Computed values

Formula	Symmetry	System	measured	Method	Remark	Result
NaGe3P3	Pmc2_1	Li dopant on a Na site, 1 in 4	undoped NaGe3P3 (Pmc21): band gap 2.06 eV (powder, diffuse reflectance)	PBEsol	-	calculated largest E_g near the Fermi energy 0.895 eV; calculated occupied-unoccupied gap 0.895 eV
zirconium silicon sulfide (ZrSiS)	P4/nmm	(100)-oriented surface, 7.0 Å film	-	PBE	doubtful: it includes the strain energy of another functional's geometry	E_surf 1.49 J/m2
GaAl3O6	R3	neutral Al vacancy (site 2 of 3), 40-atom cell	-	PBE	-	total magnetization of the cell 3 μ_B; largest single-site spin moment (m_max) 0.462 μ_B
MoNiSi	F-43m	(110)-oriented surface, 5.9 Å film	-	PBEsol	-	average nearest-neighbor distance 2.353 Å; height difference between the highest and lowest nuclei in the film 4.025 Å; shortest interatomic distance 2.302 Å
CuAlI4	C2/m	two-dimensional structure, 3 layers	-	HSE06	-	E_vac − E_CBM 4.17 eV
yttrium orthovanadate (YVO4)	I4_1/amd	neutral vanadium antisite on the Y site, 36-atom cell, from the pure elements	-	PBE	doubtful: it includes the strain energy of another functional's geometry	formation enthalpy 5.54 eV
BiSb3Te6	Pm	sheet, 1 layer	-	MACE-MPA-0+D3(BJ) (machine-learned potential)	-	E_form -0.07 eV atom⁻¹
WMoTe4	Pmma	sheet, 1 layer	-	HSE06@PBE	-	calculated smallest valence-to-conduction band gap at the same k-point 1.497 eV